| Crystal | Symmetry | Case | Functional | Remark | Result | experiment |
|---|---|---|---|---|---|---|
| Ca₃AlN | Pm3̄m, No. 221 | - | r2SCAN | - | formation energy -0.6 eV per atom | - |
| Ba₂PtCu(0001) slab | R3m, No. 160 | - | r2SCAN+rVV10 | - | surface energy 0.3 J/m² | - |
| MgVO3 | Cmcm | - | r2SCAN+U | the magnetic order is undecided | largest atomic moment 0.72 μB; magnetisation 0.00 T; lead of parallel spins over the best other order 0.0 meV per magnetic atom | - |
| CdSb₂O₆ | P3̄1m, No. 162 | - | py-sc-fermi, on r2SCAN's energies with HSE06's band edges | - | Fermi level at 700 K, above the valence-band top 1.93 eV; log10 of the free holes per cm³ at 700 K 7.7 | - |
| Ni2Ir | Cmcm | (110) surface | r2SCAN+rVV10 | - | surface energy 3.0 J/m² | - |
| α-Zr | P63/mmc | (10-13) surface | r2SCAN | - | surface energy 1.9 J/m² | Zr (α (hcp), P63/mmc): mean surface energy 1.9 J/m² |
| potassium tungstate(111̄) slab | C2/m, No. 12 | - | r2SCAN | - | surface energy 0.3 J/m² | - |
| LaLu₆In₅O₁₈ | Cm, No. 8 | - | r2SCANh | - | net magnetic moment 0.0 μB per atom | - |
| barium zincate | P3₁21, No. 152 | - | r2SCAN | - | elongation of the equilibrium shape 1; flatness of the equilibrium shape 1.16; share of the equilibrium shape on its main form of face 22 %; mean surface energy of the equilibrium shape 0.91 J/m²; formation energy of a 5 nm particle -2.144 eV per atom; sphericity of the equilibrium shape 0.967 | - |
| RbAu(SeO4)2 | C2/m | - | optB86b-vdW | - | volume 16 Å³ per atom | volume 15.55 Å³/atom (diffraction) |
| Te₂SeO₇ | Pmn2₁, No. 31 | - | the study of doping limits (r2SCAN+rVV10, against HSE06's band edges) | - | n-type doping limit below the conduction-band bottom 2.10 eV; p-type doping limit above the valence-band top 0.91 eV | - |
| half-Heusler TaRuSb(110) slab | - | - | the study of adsorption in HSE06 (starting from r2SCAN+rVV10's structures) | - | adsorption energy of CO by HSE06 -2.34 eV | - |